Calculated properties

As measured, CaAl2Ge2 (P-3m1) has a = 4.175, c = 7.173 Å (powder, X-ray diffraction). Within PBE, calcium aluminum germanide (CaAl<sub>2</sub>Ge<sub>2</sub>) (#164) is found to have a lattice constant a of 4.205 Å, a lattice constant c of 7.160 Å, a density of 3.625 g/cm³, a mean distance to the nearest neighbour of 2.657 Å, a shortest distance from Ca to its first shell of neighbours of 3.056 Å and a longest distance from Ca to its first shell of neighbours of 3.056 Å.

Within PBEsol, Ti<sub>3</sub>SiO<sub>8</sub> (#12) (biaxial ε<sub>∥</sub> = +2%, (001) plane) is found to have a lattice constant a of 9.115 Å, a lattice constant b of 5.898 Å, a lattice constant c of 4.404 Å, a density of 4.204 g/cm³, a mean distance to the nearest neighbour of 1.864 Å and a shortest distance from O to its first shell of neighbours of 1.806 Å.

As measured, Cu2ZnSnSe4 (I-4) has a = 5.69 Å (polycrystal, X-ray diffraction) and a density of 5.67 g/cm³. kesterite-type copper zinc tin selenide was studied in PBE, where its lattice constant a equals 5.769 Å, its lattice constant c equals 11.53 Å, its density equals 5.426 g/cm³ and its mean distance to the nearest neighbour equals 2.468 Å.

Within PBE, CaNiGa9 (P63/mmc) is found to have a lattice constant a of 7.700 Å and a lattice constant c of 7.860 Å.

WSi<sub>3</sub>C<sub>4</sub> (#156) (biaxial ε<sub>∥</sub> = +0.75%, (0001) plane) was studied in r2SCAN, where its lattice constant a equals 3.115 Å, its lattice constant c equals 21.11 Å, its density equals 5.916 g/cm³, its mean distance to the nearest neighbour equals 1.920 Å, its shortest distance from Si to its first shell of neighbours equals 1.889 Å and its longest distance from Si to its first shell of neighbours equals 1.905 Å.

Mg2Al5 (I4/mmm) (+2.4% uniaxial strain along [110]) was studied in PBEsol, where its lattice constant a equals 2.950 Å, its lattice constant c equals 28.85 Å, its density equals 2.429 g/cm³, its mean distance to the nearest neighbour equals 2.876 Å, its shortest distance from Mg to its first shell of neighbours equals 2.950 Å and its longest distance from Mg to its first shell of neighbours equals 3.036 Å.

rhodium cobalt tin phosphide (Rh<sub>3</sub>Co<sub>2</sub>Sn<sub>2</sub>P) (#55) was studied in PBE, where its lattice constant a equals 5.580 Å, its lattice constant b equals 10.61 Å and its lattice constant c equals 3.989 Å.

Within PBEsol, hafnium zirconium titanium oxide (HfZr<sub>2</sub>TiO<sub>8</sub>) (#21) is found to have a lattice constant a of 5.558 Å, a lattice constant b of 10.38 Å, a lattice constant c of 5.564 Å, a density of 5.553 g/cm³ and a mean distance to the nearest neighbour of 2.004 Å.

gallium aluminum oxide (GaAlO<sub>3</sub>) (#8) (under an applied pressure of 6 GPa) was studied in PBEsol, where its lattice constant a equals 11.86 Å, its lattice constant b equals 2.956 Å, its lattice constant c equals 5.697 Å, its density equals 4.958 g/cm³, its mean distance to the nearest neighbour equals 1.813 Å and its shortest distance from Ga to its first shell of neighbours equals 1.805 Å.

Experiment gives LaAs (Fm-3m) a = 6.14 Å (rock salt). Within PBEsol, rocksalt lanthanum monoarsenide (#225) is found to have a lattice constant a of 6.110 Å, a density of 6.226 g/cm³, a mean distance to the nearest neighbour of 3.055 Å and a shortest distance from La to another atom of 3.055 Å.

A nanosheet of BiSb<sub>3</sub>Se<sub>2</sub>Te<sub>4</sub> (+0.8% in-plane uniaxial strain perpendicular to the shortest lattice vector) was studied in PBEsol, where its lattice constant a equals 4.167 Å, its lattice constant b equals 7.298 Å, its mean distance to the nearest neighbour equals 2.966 Å, its height between the outermost atoms equals 7.066 Å, its shortest distance from Se to its first shell of neighbours equals 2.986 Å and its longest distance from Se to its first shell of neighbours equals 3.038 Å.

HfTiGe<sub>2</sub>Si<sub>2</sub> (#5) (+0.8% uniaxial strain parallel to [001]) was studied in r2SCAN, where its lattice constant a equals 5.022 Å, its lattice constant b equals 8.604 Å, its lattice constant c equals 5.114 Å, its density equals 7.415 g/cm³, its mean distance to the nearest neighbour equals 2.633 Å and its shortest distance from Ti to its first shell of neighbours equals 2.649 Å.

Ge3Si (P3m1) (-1% uniaxial strain along [0001]) was studied in PBEsol, where its lattice constant a equals 3.953 Å, its lattice constant c equals 6.443 Å, its density equals 4.685 g/cm³, its mean distance to the nearest neighbour equals 2.407 Å, its shortest distance from Si to its first shell of neighbours equals 2.396 Å and its longest distance from Si to its first shell of neighbours equals 2.408 Å.

Within PBE+D3(BJ), In6Se5S (Cm) is found to have a lattice constant a of 16.65 Å, a lattice constant b of 4.001 Å, a lattice constant c of 12.38 Å, a density of 5.410 g/cm³, a mean distance to the nearest neighbour of 2.624 Å and a β of the conventional cell of 123.8 °.

In the lab, MgAl2C2 (P-3m1) shows a = 3.377 Å. Within PBEsol, T2-MgAl<sub>2</sub>C<sub>2</sub> is found to have a lattice constant a of 3.376 Å, a lattice constant c of 5.770 Å, a density of 2.983 g/cm³, a mean distance to the nearest neighbour of 2.102 Å, a shortest distance from Mg to its first shell of neighbours of 2.492 Å and a longest distance from Mg to its first shell of neighbours of 2.806 Å.

WSiC<sub>2</sub> (#186) (+1.5% uniaxial strain parallel to [11-20]) was studied in PBE, where its lattice constant a equals 3.112 Å, its lattice constant c equals 11.23 Å, its density equals 8.243 g/cm³, its mean distance to the nearest neighbour equals 1.943 Å, its shortest distance from W to its first shell of neighbours equals 2.037 Å and its longest distance from W to its first shell of neighbours equals 2.135 Å.

Within PBEsol, Ti<sub>3</sub>Ni<sub>3</sub>GeSi<sub>2</sub> (#189) (under an applied pressure of 12 GPa) is found to have a lattice constant a of 5.952 Å, a lattice constant c of 3.615 Å, a density of 6.714 g/cm³, a mean distance to the nearest neighbour of 2.362 Å and a mean distance from the Ni site to its 12 nearest neighbours of 2.594 Å.

Within PBEsol, ordered Si<sub>0.5</sub>Ge<sub>0.375</sub>Sn<sub>0.125</sub> (#6) is found to have a lattice constant a of 6.568 Å, a lattice constant b of 3.980 Å, a lattice constant c of 6.890 Å, a density of 4.139 g/cm³, a mean distance to the nearest neighbour of 2.398 Å and a β of the conventional cell of 90.08 °.

MnTaPSb (#156) (under an applied pressure of 2 GPa) was studied in PBEsol, where its lattice constant a equals 3.314 Å, its lattice constant c equals 6.752 Å, its density equals 10.04 g/cm³, its mean distance to the nearest neighbour equals 2.423 Å and its mean distance from the Ta site to its 3 nearest neighbours equals 2.492 Å.

Within PBE, PdAuAgCd (R-3m) (at 5 GPa) is found to have a lattice constant a of 4.585 Å, a lattice constant c of 22.48 Å, a density of 12.75 g/cm³, a mean distance to the nearest neighbour of 2.793 Å and a mean distance from the Cd site to its 8 nearest neighbours of 2.808 Å.

As measured, Bi (R-3m) has a = 4.546, c = 11.862 Å (rhombohedral, 298 K) and a density of 9.8 g/cm³ (native bismuth). Within r2SCAN, elemental bismuth-I is found to have a lattice constant a of 4.534 Å, a lattice constant c of 12.37 Å, a density of 9.454 g/cm³, a mean distance to the nearest neighbour of 3.073 Å, a shortest distance from Bi to its first shell of neighbours of 3.073 Å and a longest distance from Bi to its first shell of neighbours of 3.630 Å.

Within PBEsol, ZrTiSiGe (Pm) (+1.6% uniaxial strain along [010]) is found to have a lattice constant a of 5.185 Å, a lattice constant b of 3.784 Å, a lattice constant c of 13.51 Å, a density of 6.008 g/cm³, a mean distance to the nearest neighbour of 2.571 Å and a shortest distance from Ti to its first shell of neighbours of 2.574 Å.

Within PBE, Ho2Ni14Sn3 (R-3m) is found to have a lattice constant a of 8.577 Å and a lattice constant c of 12.66 Å.

Within PBE, a sheet of Bi2Sb4Se3Te6 is found to have a lattice constant a of 4.256 Å, a lattice constant b of 22.16 Å, a mean distance to the nearest neighbour of 3.005 Å, a height between the outermost atoms of 7.235 Å, a shortest distance from Se to its first shell of neighbours of 3.044 Å and a longest distance from Se to its first shell of neighbours of 3.090 Å.

strontium lead titanium oxide (SrPbTi<sub>2</sub>O<sub>6</sub>) (#121) (biaxial ε<sub>∥</sub> = +1.5%, (001) plane) was studied in PBEsol, where its lattice constant a equals 5.600 Å, its lattice constant c equals 7.753 Å, its density equals 6.645 g/cm³, its mean distance to the nearest neighbour equals 2.110 Å, its shortest distance from O to its first shell of neighbours equals 1.938 Å and its longest distance from O to its first shell of neighbours equals 1.982 Å.

Sr<sub>3</sub>SiS (#156) (under an applied pressure of 4 GPa) was studied in PBEsol, where its lattice constant a equals 4.685 Å, its lattice constant c equals 7.422 Å, its density equals 3.801 g/cm³, its mean distance to the nearest neighbour equals 2.975 Å, its shortest distance from S to its first shell of neighbours equals 3.023 Å and its longest distance from S to its first shell of neighbours equals 3.026 Å.

In<sub>4</sub>Ga<sub>4</sub>P<sub>5</sub>As<sub>3</sub> (#8) was studied in PBE, where its lattice constant a equals 14.30 Å, its lattice constant b equals 8.213 Å, its lattice constant c equals 7.145 Å, its density equals 4.709 g/cm³, its mean distance to the nearest neighbour equals 2.469 Å and its β of the conventional cell equals 110.0 °.

Within r2SCAN, strontium aluminum tantalate (#123) (biaxial ε<sub>∥</sub> = +1%, (001) plane) is found to have a lattice constant a of 3.971 Å, a lattice constant c of 7.759 Å, a density of 6.502 g/cm³, a mean distance to the nearest neighbour of 2.088 Å, a shortest distance from Ta to its first shell of neighbours of 1.954 Å and a longest distance from Ta to its first shell of neighbours of 1.986 Å.

rubidium nickel telluride (Rb<sub>2</sub>NiTe<sub>2</sub>) (#71) (+2% uniaxial strain parallel to [010]) was studied in PBE, where its lattice constant a equals 3.899 Å, its lattice constant b equals 8.345 Å, its lattice constant c equals 10.85 Å, its density equals 4.561 g/cm³, its mean distance to the nearest neighbour equals 3.012 Å and its shortest distance from Rb to its first shell of neighbours equals 3.686 Å.

RbLuPI (#160) (under an applied pressure of 4 GPa) was studied in PBEsol, where its lattice constant a equals 4.051 Å, its lattice constant c equals 24.06 Å, its density equals 6.093 g/cm³, its mean distance to the nearest neighbour equals 2.886 Å and its mean distance from the P site to its 3 nearest neighbours equals 2.605 Å.

Bi<sub>6</sub>Te<sub>5</sub>Se (#156) (+1% uniaxial strain parallel to [1-100]) was studied in PBE+D3(BJ), where its lattice constant a equals 4.420 Å, its lattice constant c equals 23.54 Å, its density equals 8.272 g/cm³, its mean distance to the nearest neighbour equals 3.083 Å, its shortest distance from Bi to its first shell of neighbours equals 3.053 Å and its longest distance from Bi to its first shell of neighbours equals 3.253 Å.

tantalum tungsten platinum silicide (Ta<sub>2</sub>WPtSi<sub>4</sub>) (#6) (+1.5% uniaxial strain parallel to [010]) was studied in PBE, where its lattice constant a equals 4.731 Å, its lattice constant b equals 4.244 Å, its lattice constant c equals 6.128 Å, its density equals 11.66 g/cm³, its mean distance to the nearest neighbour equals 2.502 Å and its shortest distance from W to its first shell of neighbours equals 2.478 Å.